compound & symmetry & system & measured & theory & remark & result \\
\hline
DyFePd$_4$ & P-6m2 & with the lattice vectors of DyFeNi$_4$ & - & DFT (PBEsol) & - & magnetic moment 1.2 μ_B/atom \\
GaBS2 & P-6m2 & -1.2% biaxial strain in the (0001) plane & - & DFT (LDA) & - & strain energy per atom 4.006 meV atom⁻¹; average in-plane stress (tensile positive) -2.964 GPa \\
Li2AgBr3 & C2/m & - & - & BLYP & - & average electron effective mass 0.33 mₑ \\
TiWSe$_5$ & I4mm & - & - & PET-OMat-S (machine-learned potential) & without LO-TO splitting & highest phonon wavenumber at q = 0 (without LO–TO splitting) 295 cm⁻¹ \\
In$_2$AsP & P-4m2 & -2% uniaxial strain parallel to [001] & - & DFT (PBE) & - & a-axis lattice constant 4.325 angstrom; unit cell dimension c 5.955 angstrom; mass per unit volume 5.002 g/cm^3; average nearest-neighbour interatomic distance 2.611 angstrom; shortest P–neighbor distance in the first coordination shell 2.597 angstrom; distance from phosphorus to the furthest atom in its first coordination sphere 2.597 angstrom \\
InGaP$_2$ & Aem2 & - & - & MS2 & doubtful: it includes the strain energy of another functional's geometry & E − E(Pmn21 ordering) -3.093 meV atom⁻¹ \\
orthorhombic Ti$_3$Sn & - & -1% uniaxial strain parallel to [010] & Ti3Sn (Cmcm): a = 5.87, b = 10.37, c = 4.76 Å (93 K, powder X-ray diffraction, on the paper's own axes); unstrained Ti3Sn (P63/mmc): density 6 g/cm³ & DFT (r2SCAN) & - & a-axis lattice constant 5.759 angstrom; lattice constant b 10.39 angstrom; unit cell dimension c 4.750 angstrom; mass per unit volume 6.127 g/cm^3; average nearest-neighbour interatomic distance 2.831 angstrom; shortest Ti–neighbor distance in the first coordination shell 2.791 angstrom \\
NbWS$_4$ & - & 2D form & - & DFT (PBEsol) & - & vacuum work function 5.9 eV \\